Calculated properties

RbPBr₆ (C2/m, monoclinic) (+3% (001) biaxial strain) was studied in HSE06, where its V/N equals 39.4 Å³ per atom.
Within r²SCAN+D3(BJ), ZrTiSe₄ (P2/m, monoclinic) (-2% [010] uniaxial strain) is found to have a V/N of 23.4 Å³ per atom. Experimentally, unstrained ZrTiSe4 (P2/m) has a volume of 23.13 Å³/atom (diffraction).
RbLaSeTe (R3m, rhombohedral) was studied in LC-ωPBE, where its V/N equals 36.8 Å³ per atom.
Within vdW-DF3-opt1, BaSrI₂Cl₂ (R3m, rhombohedral) is found to have a V/N of 36.9 Å³ per atom.